First-principles data

Calculations on lutetium oxybromide (LuOBr) (space group #59) with an optimally tuned hybrid with spin-orbit coupling yield a theoretical band-gap energy of 7.27 eV.
With r²SCAN+rVV10, we obtain for LiInTeSe (space group #24) a theoretical band-gap energy of 1.98 eV.
With HSE06, we obtain for lutetium oxyfluoride (LuOF) (space group #216) a theoretical band-gap energy of 7.14 eV.
Calculations on lithium hexafluorophosphate (LiPF₆) (space group #149) with r²SCAN yield a theoretical band-gap energy of 9.04 eV.
With HSE06, we obtain for M'-type ytterbium tantalate a theoretical band-gap energy of 4.61 eV.
Calculations on CuAlS2 (space group F-43m) with HSE06 yield a theoretical band-gap energy of 0.41 eV. Measurements on CuAlS2 (chalcopyrite, I-42d) find a band gap of 3.5 eV.
Calculations on BiCdO₂I (space group #107) with HSE06 yield a theoretical band-gap energy of 2.48 eV. Measurements on BiCdO2I (alloy, I4/mmm) find a band gap of 2.52 eV (nanostructure, optical absorption edge).
With r²SCAN, we obtain for NaCl-type neptunium nitride a theoretical band-gap energy of 0.00 eV. When it is measured, the band gap is 0 eV (NaCl type, metallic, no gap).
With HSE06, we obtain for In₂GeP₂ (space group #160) a theoretical band-gap energy of 0.72 eV.
With DD-r²SCANH with spin-orbit coupling, we obtain for CuScS₂ (space group #156) a theoretical band-gap energy of 1.77 eV. Experiment gives it a band gap of 1.8 eV (optical absorption).
With r²SCAN+rVV10, we obtain for Al2O2BrCl (space group Pm) a theoretical band-gap energy of 4.16 eV.
Calculations on RbNi₂P₂ (space group #139) with r²SCAN+rVV10 yield a theoretical band-gap energy of 0.00 eV.
With r²SCAN+rVV10, we obtain for CsAg₂InSb₂ (space group #164) a theoretical band-gap energy of 0.00 eV.
Calculations on LaLuGe₂Cl₁₄ (space group #143) with HSEsol yield a theoretical band-gap energy of 6.00 eV.
Calculations on rock-salt SrSe (space group Fm-3m) with HSEsol yield a theoretical band-gap energy of 2.93 eV. Measurements on it find a band gap of 3.81 eV (NaCl structure, 2 K, indirect, X-Gamma).
With r²SCAN, we obtain for Mn₂CoGe (space group #44) a theoretical band-gap energy of 0.00 eV.